Within r²SCAN, trigonal Sc2HfPb2N2 [P-3m1] is found to have a formation energy of -1.25 eV/atom.
orthorhombic Sr2ZrGeO6 [Ima2] was studied in r²SCAN, where its net magnetic moment equals 0.00 μB/atom.
The (01-18) surface of Mn2Co2Ni2SnGe [R-3m] was studied in RPBE, where its adsorption energy of O by RPBE equals -0.27 eV, its adsorption energy of C by RPBE equals 1.55 eV and its adsorption energy of C less that of O by RPBE equals 1.81 eV.
orthorhombic CsPt2Cd3 [Cmcm] was studied in r²SCAN, where its shear modulus equals 15 GPa and its Young's modulus equals 41 GPa.
Within r²SCAN, CoRh2Zn [Fm-3m] is found to have a largest atomic moment of 2.44 μB, a magnetisation of 0.85 T, a size of the spin polarisation at Fermi level of 81 % and a lead of parallel spins over the best other order of 198 meV per magnetic atom.
Within an independent-particle absorption spectrum (r2SCAN, shifted to HSE06's gap), rhombohedral In3AlO6 [R-3] (gap: HSE06, wavelength: 589, thickness: 500) is found to have a computed height of the onset of absorption above the band gap of 0.54 eV, a refractive index at 589 nm of 1.97 and a birefringence at 589 nm of 0.016.
tetragonal MgB2Se4 [I-4] was studied in HSEsol, where its formation energy equals -0.52 eV/atom.
Within RPBE, a (010) slab of orthorhombic ThSi [Cmcm] is found to have an adsorption energy of N by RPBE of -1.59 eV.
A (112) slab of tetragonal LuUO4 [I41/amd] was studied in r²SCAN, where its ionization energy equals 4.47 eV.
Gd4Si3O12 [R3] was studied in r2SCAN+U ΔSCF, where its Stokes shift of Ce³⁺ equals 0.32 eV.
orthorhombic MgAlO(BO3) [Pnma] was studied in r²SCAN, where its volume equals 8.9 Å³/atom. Measurements on it find a volume of 8.66 Å³/atom (diffraction).
Th3PaAl8 [P6/mmm] was studied in r²SCAN, where its formation energy equals -0.42 eV/atom.